B2 RhGa by r2SCAN+rVV10 → E_f -0.74 eV/atom [expt.: formation enthalpy -146.4 kJ/mol (powder, high-temperature direct synthesis calorimetry)]
Cu2Co3O4 (P1) by r2SCAN+U → E_f -0.95 eV/atom
MgNiTi4N6 (C2/m) by r2SCAN → E_f -1.46 eV/atom
Ca2SiO4 (P212121) by r2SCAN → E_f -3.29 eV/atom [expt.: Ca2SiO4 (β, P21/c): formation enthalpy -3.333 eV/atom (single crystal, 298 K)]
MgMn2MoO6 (R3) by r2SCAN+U → E_f -2.21 eV/atom
Ag2PtMoTe6 (P3m1) by r2SCAN+rVV10 → E_f -0.10 eV/atom
GaTi3O6 (Pmma) by r2SCAN+U → E_f -2.93 eV/atom
Ni7Mn23O40 (P-1) by r2SCAN+U → E_f -1.87 eV/atom